LN-type zinc metastannate; HSE; enthalpy of formation -1.59 eV atom⁻¹
orthorhombic Rb₂CdZn₄As₄ [Cmcm, orthorhombic], temperature: 300; r²SCAN; LTC in the direction of easiest heat flow at room temperature from the phonon Boltzmann equation at the r2SCAN level 1.47 W m⁻¹ K⁻¹; isotopically pure average lattice thermal conductivity at room temperature (r2SCAN, BTE) 1.31 W m⁻¹ K⁻¹; four-phonon (4ph) share of scattering among the phonons responsible for heat transport at room temperature from the Peierls–Boltzmann equation in r2SCAN 7.4 %; thermal-conductivity-weighted median phonon mean free path at room temperature from r2SCAN BTE calculations 26.2 nm; aa component of the lattice thermal conductivity tensor at room temperature (BTE with r2SCAN force constants) 1.39 W m⁻¹ K⁻¹; b-axis lattice thermal conductivity at room temperature from the Boltzmann transport equation with r2SCAN 1.05 W m⁻¹ K⁻¹
tetragonal chromium tantalate [P-42₁m, tetragonal], (110) surface; r²SCAN+U; ionization energy 6.87 eV
GaCr12N6 [R-3]; GGA-PBEsol; density ρ 7.18 g/cm^3; energy above the convex hull of competing phases 71 meV/atom; D(E_F) 0.88 per eV per atom
tetragonal magnesium germanium nitride [I-42d, tetragonal], temperature: 300; Boltzmann equation in PET-MAD, on a structure that the potential relaxed and DFT didn't; average lattice thermal conductivity at room temperature from the Boltzmann transport equation with a machine-learned potential 62.34 W m⁻¹ K⁻¹; lattice thermal conductivity (LTC) along the highest-LTC direction, MLFF-based BTE, 300 K 64.19 W m⁻¹ K⁻¹; lowest directional lattice thermal conductivity at room temperature from the Boltzmann transport equation with a machine-learning interatomic potential 61.41 W m⁻¹ K⁻¹; ratio of maximum to minimum directional lattice thermal conductivity at room temperature from the Boltzmann transport equation with a machine learning interatomic potential 1.05; mean phonon thermal conductivity κ_ph at room temperature for isotopically pure material (Boltzmann transport, machine-learned force field) 69.92 W m⁻¹ K⁻¹; average fractional linewidth Γ/ω at room temperature from the phonon BTE with an ML potential 0.36 %
tetragonal Ga₄Bi₃Sb [I-42m, tetragonal]; Meep, on r²SCAN+rVV10; WGP ER (λ = 365 nm) 53.0 dB; transmission of the wire grid at 365 nm 58 %
monoclinic CeSn₇O₁₆ [P2₁/c, monoclinic], temperature: 300; r²SCAN; lattice thermal conductivity along the c axis at room temperature (BTE, r2SCAN) 6.57 W m⁻¹ K⁻¹
cadmium tin phosphide chalcopyrite; HSE; calculated E_gap 1.20 eV [experimental value: band gap = 1.17 eV]
Na4Zn2SnGeS8 [P1]; HSE; calculated minimum vertical gap between the valence and conduction bands 3.23 eV
Er2Au2Sn [P42/mnm]; r²SCAN (remark: 4f levels left out); calculated E_gap 0.00 eV
monoclinic Rb₂PrInCl₆ [P2₁/c, monoclinic]; r²SCAN+rVV10 (remark: 4f moments left out); magnetic moment 0.00 μB per atom
monoclinic KVCl₆ [C2/c, monoclinic], (201) surface; r²SCAN+rVV10 (remark: perhaps lowered by a distortion); surface energy σ 0.26 J/m2
tetragonal strontium peroxide [I4/mmm, tetragonal]; rev-vdW-DF2; density ρ 4.74 g/cm^3; energy above the convex hull of competing phases 21 meV/atom [experimental value: density = 4.78 g/cm³ (tetragonal, 298 K)]
monoclinic TiO(SeO₃) [C2/m, monoclinic]; HSE; calculated E_gap 3.60 eV
rhombohedral ZnBeS₂ [R3m, rhombohedral], temperature: 300; Boltzmann equation in PET-MAD, on a structure that the potential relaxed and DFT didn't; off-diagonal fraction κ_OD/κ_L at room temperature (phonon Boltzmann transport, MLFF) 1.00 %; τ_4ph⁻¹/τ_tot⁻¹ for heat-carrying phonons at room temperature (machine-learned potential, Boltzmann equation) 7.0 %; phonon mean free path at which the normalized cumulative κ_L reaches 0.5 (BTE with an MLFF, T = 300 K) 148.5 nm; 300 K lattice thermal conductivity (LTC) along a from the Peierls–Boltzmann equation using a machine-learned potential 30.66 W m⁻¹ K⁻¹; κ_L along b at room temperature (BTE, MLIP) 30.66 W m⁻¹ K⁻¹; c-axis phonon thermal conductivity κ_ph at room temperature (Boltzmann transport equation, MLFF) 25.47 W m⁻¹ K⁻¹
Mg4SnAs2Se3 [I-4m2]; r²SCAN; elastic shear modulus 21 GPa; E 55 GPa